GW (G₀W₀@PBEsol) gives HfAl₂CaO₆ (space group Imm2) a calculated direct band gap of 6.332 eV.
RPBE predicts that platinum silicide (space group Pm3̄m) has an electronic density of states near the Fermi level (within about 0.2 eV) of 0.359 states/eV per atom and a mean Fermi speed of 9.080 10⁵ m/s.
DFT (PBEsol) predicts that RuCo (space group Cmcm) has a Debye temperature (elastic) of 539.0 K.
DFT (PBEsol) gives zinc metastannate (space group R32) (at 10 GPa) a lattice constant a of 5.202 angstrom, a lattice parameter c of 13.89 angstrom, a density of 7.102 g/cm³, an average nearest-neighbor distance of 2.001 angstrom, a smallest first-neighbour distance of tin of 2.014 angstrom and a maximum distance from Sn to its first-shell neighbors of 2.117 angstrom.
PET-OMat-S (machine-learned potential) gives MoTa₄C₅ (space group R3̄m) a V/N of 11 Å³ per atom.
HSE06@PBE predicts that ZrHfBa₂O₆ (space group Fm3̄m) (at 3 GPa) has a calculated E_gap of 5.2 eV.
PBE+U predicts that WMnScO₆ (space group C2/c) has a maximum local spin moment of 3.840 Bohr magnetons.
DFT (PBEsol) gives lithium aluminum disulfide (space group P3m1) (remark: without LO-TO splitting) a maximum zone-center phonon frequency (no LO-TO splitting) of 562 cm⁻¹.
PET-OMAD-S (machine-learned potential) gives SbNb₂BiO₁₀ (space group Pm) (remark: without LO-TO splitting) a maximum zone-center phonon frequency (no LO-TO splitting) of 833 cm⁻¹.
PET-OMat-S+D3(BJ) (machine-learned potential) predicts that CaMgSi (space group Pnma) (+0.8% uniaxial strain along [001]) has an E_strained − E_unstrained of 0.365 meV/atom and a uniaxial normal stress (compression negative) of 0.663 GPa.
optB88-vdW gives hafnium ditelluride (space group P3̄m1) (uniaxial ε_[11̄00] = -4.5%, ε_⊥ = 0) an electronic density of states near the Fermi level (within about 0.2 eV) of 0.214 states/eV per atom, a mean Fermi speed of 4.588 10⁵ m/s, an E_strained − E_unstrained of 18.47 meV/atom and a uniaxial normal stress (compression negative) of -4.170 GPa.
DFT (PBEsol) gives ZnAgZrC₂ (space group I4̄m2) an electronic density of states near the Fermi level (within about 0.2 eV) of 0.432 states/eV per atom.
DFT-LDA gives NbMnB (space group P-62m) a V/N of 11 Å³ per atom.
MACE-MPA-0 (machine-learned potential) predicts that SnAu₂In (space group F4̄3m) has a softest optical mode frequency at q = 0 (negative if unstable) of 45.41 cm⁻¹.
DFT-LDA gives Al₃PAs₂ (space group Imm2) a bulk modulus of 79 GPa.
r2SCAN meta-GGA gives Ti₂NbSi₂Ge (space group P2/m) a smallest first-neighbour distance of silicon of 2.554 angstrom and a maximum distance from Si to its first-shell neighbors of 3.068 angstrom.
MACE-MPA-0 (machine-learned potential) gives CoTe (space group P63/mmc) (+0.75% biaxial strain in the (0001) plane) a softest optical mode frequency at q = 0 (negative if unstable) of 63.59 cm⁻¹.
DFT (PBEsol) predicts that Zn₂SSe (space group R3̄m) has an electronic density of states near the Fermi level (within about 0.2 eV) of 0.261 states/eV per atom and a mean Fermi speed of 3.936 10⁵ m/s.
DFT (PBEsol) predicts that wurtzite cadmium sulfide (space group P6₃mc) has a V/N of 25 Å³ per atom. In the lab, it shows a volume of 25.12 Å³/atom (diffraction).
DFT (PBE) gives vanadium(II) fluoride (space group P4₂/mnm) (remark: without LO-TO splitting) a maximum zone-center phonon frequency (no LO-TO splitting) of 455 cm⁻¹.
DFT (PBE) gives Pb₂TeS₅ (space group C2/c) a calculated direct band gap of 0.868 eV.
DFT-LDA predicts that Si₂CGe (space group P6̄m2) has a V/N of 19 Å³ per atom.
PET-OMat-S (machine-learned potential) predicts that NiCo₂Ir (space group P6̄m2) has a formation energy of 0.1 eV/atom.
HSE06 hybrid DFT gives a 2D slab of tungsten disulfide (under an in-plane biaxial strain of -2%) a calculated direct band gap of 2.767 eV.
revPBE predicts that Ti₂HfBa₃O₉ (space group Amm2) (remark: doubtful: it includes the strain energy of another functional's geometry) has a formation energy of -2.9 eV/atom.
DFT-LDA predicts that carbon dioxide (space group Fd3̄m) has a calculated E_gap of 3.9 eV.
PET-OMat-S (machine-learned potential) predicts that Mg₄CdS₅ (space group P3m1) has a Hill shear modulus of 18.94 GPa, a Young's modulus (Voigt–Reuss–Hill average) of 50.88 GPa, an elastic tensor component C11 of 80.69 GPa, an elastic tensor component C12 of 45.33 GPa, an elastic tensor component C13 of 37.93 GPa and an elastic tensor component C33 of 83.19 GPa.
RPBE gives Fe₂V (space group P3̄m1) (remark: doubtful: it includes the strain energy of another functional's geometry) a formation energy of 0.2 eV/atom.
DFT-LDA predicts that Sn₄S₃Se₅ (space group Cm) ((010)-plane biaxial strain: -4.5%) has a V/N of 22 Å³ per atom.
HSE06@PBE predicts that MoWSe4 (space group P-3m1) (+2.4% uniaxial strain along [11-20]) has a calculated direct band gap of 1.854 eV. Measurements on unstrained MoWSe4 (alloy, P63/mmc) find a smallest direct gap of 1.56 eV (optical absorption at room temperature).
DFT (PBEsol) gives AlGaN₂ (space group P4/mmm) (under biaxial strain of +1.6% in the (001) plane, other dimensions fixed) an E_strained − E_unstrained of 7.503 meV/atom and an average in-plane stress (σ_xx + σ_yy)/2 (tensile > 0) of 8.243 GPa.
CHGNet 0.3.0 (machine-learned potential) gives copper selenate (space group Cmcm) a V/N of 13 Å³ per atom.